compound	space group	case	method	remark	result	expt.
Ca₂MnPd₉	P4/mmm, no. 123	neutral Pd vacancy defect (site 3 of 4), 24-atom host supercell, chemical potentials taken from the elemental phases	DFT (LDA)	doubtful: it includes the strain energy of another functional's geometry	formation energy E_f 1.31 eV	-
Ag₂Au₆In(001) surface	C2/m, no. 12	d_slab = 8.2 Å	DFT-r2SCAN	-	surface formation energy 1.11 J m-2	-
LaMg₈	I4/mmm, no. 139	-	r2SCAN+SOC	doubtful: it includes the strain energy of another functional's geometry	heat of formation -0.03 eV atom⁻¹	-
Ir₂SnU₂	P4/mbm, no. 127	-	DFT-r2SCAN	-	total magnetic moment per atom 0.68 Bohr magnetons per atom	-
WPd2Ag	P4/mmm	(110) surface, 5.9 Å film	DFT-r2SCAN	-	average nearest-neighbour interatomic distance 2.699 Å; slab thickness between the outermost nuclei 4.187 Å; shortest interatomic contact 2.611 Å	-
GaGeSb	P3̄m1, no. 164	-	r2SCAN+SOC	-	DOS near EF (about ±0.4 eV) 0.067 states/eV per atom	-
AgCs₂NbSe₄	Fddd, no. 70	Ti replacing Nb, sublattice concentration 1/4	r2SCAN+D3(BJ)-ATM	doubtful	total spin magnetic moment of the cell 0.999 μ_B	-
FeP₄Ru(110) surface	P2/m, no. 10	d_slab = 12.2 Å	DFT-HSE06	-	theoretical direct band gap 0.316 eV	-
Sc2Co3Sn2	Cm	-	DFT-PBEsol	-	cell volume per atom 16.0 Å³/atom	-
Pb2CdSnTe4	R3m	neutral Cd-on-Te antisite (next to 3 Cd and 3 Pb), 32-atom cell, from the pure elements	rev-vdW-DF2	-	formation energy E_f 1.63 eV	-
In₄MnRh₅(101) surface	P4/mmm, no. 123	d_slab = 6.2 Å	DFT-PBEsol	-	DOS near EF (about ±0.2 eV) 0.591 states/eV per atom; spin polarization ratio near the Fermi energy 17.49 %; largest local spin magnetic moment μ_spin 3.489 μ_B	-
HfMo₂S₅Se₅Ti₂	Cm, no. 8	-	rVV10	-	DOS near EF (about ±0.4 eV) 0.566 states/eV per atom; spin polarization ratio near the Fermi energy 7.22 %; largest local spin magnetic moment μ_spin 0.564 μ_B	-
ZrNi2Si2	I4/mmm	Pb substituting for Ni, 1 in 10	vdW-DF-cx	-	DOS near EF (about ±0.4 eV) 0.454 states/eV per atom	-
MgPt₆Sn	P4/mmm, no. 123	-	r2SCAN+rVV10	-	DOS near EF (about ±0.4 eV) 0.583 states/eV per atom	-
Ba₃Ga₅	P6₃/mmc, no. 194	Y replacing Ba (18-fold site), sublattice concentration 1/12	DFT-HSE06	-	DOS near EF (about ±0.4 eV) 0.332 states/eV per atom	-
chalcopyrite copper indium sulfide	I4̄2d, no. 122	Nb replacing In, sublattice concentration 1/8	AM05	doubtful: it includes the strain energy of another functional's geometry	ΔE_sub 0.82 eV	-
Ni4CuAl3	P4/mmm	-	DFT-HSE06	doubtful: it includes the strain energy of another functional's geometry	heat of formation -0.53 eV atom⁻¹	-
MoNbTaW	Cmm2, no. 35	neutral Nb vacancy defect, calculated in a cell of 36 atoms	OFR2	-	DOS near EF (about ±0.4 eV) 0.761 states/eV per atom	-
AsMg₂P₃Sn₂	C2, no. 5	-	DFT-HSE06	-	theoretical width of the largest electronic gap close to EF 1.989 eV; theoretical electronic gap between occupied and empty levels 1.989 eV	-
In₆Mg₅Sr(010) surface	Cmmm, no. 65	d_slab = 7.1 Å	DFT-r2SCAN	-	DOS near EF (about ±0.2 eV) 0.530 states/eV per atom	-
ClHgTl(100) surface	P4/nmm, no. 129	d_slab = 4.4 Å	DFT-PBEsol	-	E_vac − E_CBM 3.20 eV	-
Ba3SrTa2O9	P-3m1	-	DFT-r2SCAN	doubtful: two programs disagree under PBEsol	unit-cell parameter c 7.586 Å	a = 5.95, c = 7.47 Å (powder)
Co₄GeNi₃RuSi₃	Pm, no. 6	-	DFT-r2SCAN	-	mean interatomic distance between ruthenium and its 13 nearest neighbouring atoms 2.587 Å; mean interatomic distance between nickel and its 13 nearest neighbouring atoms 2.563 Å	-
Si6C5Ge	C222	neutral C interstitial, 72-atom cell	DFT-HSE06	-	theoretical width of the largest electronic gap close to EF 0.351 eV; theoretical electronic gap between occupied and empty levels 0.351 eV	-
CoAuIn	P3m1	(11-20) surface, 6.7 Å film	HSEsol	-	theoretical energy band gap 0.00 eV	-
AsGa₃PSb	P3m1, no. 156	neutral As vacancy defect (site 2 of 2), 36-atom host supercell, chemical potentials taken from the elemental phases	N12	doubtful: it includes the strain energy of another functional's geometry	formation energy E_f 2.55 eV	-
NaLiTiF6	P312	-	DFT-PBEsol	-	cell volume per atom 11.5 Å³/atom	-
PtSe₃TeV	Pm, no. 6	isolated sheet, thickness 1 layer	rVV10	-	total magnetic moment per atom 0.15 Bohr magnetons per atom	-
Cs2La2SSe3	P3m1	-	PET-OMat-S (machine-learned potential)	-	C44 15.98 GPa; polycrystalline Poisson's ratio ν (Hill average) 0.267	-
BiNiO₄(110) surface	I4₁md, no. 109	d_slab = 9.5 Å	DFT-r2SCAN	-	average nearest-neighbour interatomic distance 1.911 Å; slab thickness between the outermost nuclei 9.033 Å; shortest interatomic contact 1.821 Å	-
Zr3GeO8	I-42m	La substituting for Zr (4-fold site), 1 in 6	MACE-MPA-0 (machine-learned potential)	-	ΔE_sub 2.21 eV	-
C₄HfTa₂W	R3m, no. 160	-	rev-vdW-DF2	-	DOS near EF (about ±0.4 eV) 0.305 states/eV per atom	-